When 2H-NbSe2 [P6_3/mmc] (under uniaxial strain of +4.5% in the [1-100] direction) is calculated with HISS, the mean density of states in a window of roughly ±0.2 eV centred on EF is 0.774 states/eV per atom. We ran r2SCAN+SOC on CaRuFeP2 [I-4m2] and found that its mean density of states in a window of roughly ±0.2 eV centred on EF is 0.350 states/eV per atom. When LaAu2SbAs [P4/nmm] is calculated with DFT (PBEsol), the mean density of states in a window of roughly ±0.2 eV centred on EF is 0.322 states/eV per atom. We ran DFT (LDA) on PbZnTe2 [R-3m] (at 1.5 GPa) and found that its mean density of states in a window of roughly ±0.2 eV centred on EF is 0.257 states/eV per atom and its average Fermi velocity is 6.863 10⁵ m/s. When CuCo5 [Cmmm] ((100) biaxial strain, ε = +1.5%) is calculated with DFT (r2SCAN), the mean density of states in a window of roughly ±0.2 eV centred on EF is 0.688 states/eV per atom, the electron spin polarization in an energy window around EF is -61.75 %, the maximum site-projected spin moment is 1.994 μB, the E_strained − E_unstrained is 3.688 meV atom⁻¹ and the half-trace of the in-plane stress tensor (compression negative) is 3.406 GPa. We ran DFT (r2SCAN) on Sc4SnAsTe2 [P2/m] and found that its mean density of states in a window of roughly ±0.2 eV centred on EF is 0.352 states/eV per atom, its Hill shear modulus is 43.87 GPa, its modulus of elasticity (Hill average) is 108.9 GPa, its Hill-averaged Poisson ratio is 0.241, its longitudinal sound speed in the polycrystalline material is 4.896 km s⁻¹ and its shear sound speed (polycrystalline) is 2.861 km s⁻¹. We ran DFT (PBEsol) on C40 NbSi2 [P6222] and found that its mean density of states in a window of roughly ±0.2 eV centred on EF is 0.391 states/eV per atom, its Hill shear modulus is 149.4 GPa, its modulus of elasticity (Hill average) is 354.3 GPa, its ΔE relative to P6422 is 0.00 meV atom⁻¹, its Hill-averaged Poisson ratio is 0.185 and its longitudinal sound speed in the polycrystalline material is 8.212 km s⁻¹. When it is measured, the shear modulus is 153.2 GPa (single crystal, resonant ultrasound spectroscopy), the Young's modulus is 362.8 GPa (single crystal, resonant ultrasound spectroscopy) and the Poisson's ratio is 0.18 (295 K, resonant ultrasound). When LaCoNiAs2 [P4/nmm] is calculated with DFT (r2SCAN), the mean density of states in a window of roughly ±0.2 eV centred on EF is 0.517 states/eV per atom. We ran DFT (r2SCAN) on La4IrRh3Au2 [Cm] (+2.25% uniaxial strain along [100]) and found that its mean density of states in a window of roughly ±0.2 eV centred on EF is 0.645 states/eV per atom, its E_strained − E_unstrained is 2.290 meV atom⁻¹ and its σ_uniaxial (tensile > 0) is 1.378 GPa. When ZrSnSe2Te2 [P-3m1] (+3% biaxial strain in the (0001) plane) is calculated with r2SCAN+D3(BJ), the mean density of states in a window of roughly ±0.2 eV centred on EF is 0.184 states/eV per atom, the E_strained − E_unstrained is 16.03 meV atom⁻¹ and the half-trace of the in-plane stress tensor (compression negative) is 2.854 GPa. We ran vdW-DF-cx on VS [P6_3mc] and found that its mean density of states in a window of roughly ±0.2 eV centred on EF is 0.902 states/eV per atom, its average Fermi velocity is 2.197 10⁵ m/s, its electron spin polarization in an energy window around EF is 34.51 % and its maximum site-projected spin moment is 2.469 μB. We ran DFT (r2SCAN) on cubic perovskite BaNbO3 ((111) biaxial strain, ε = +0.5%) and found that its mean density of states in a window of roughly ±0.2 eV centred on EF is 0.255 states/eV per atom, its E_strained − E_unstrained is 0.541 meV atom⁻¹ and its half-trace of the in-plane stress tensor (compression negative) is 1.536 GPa.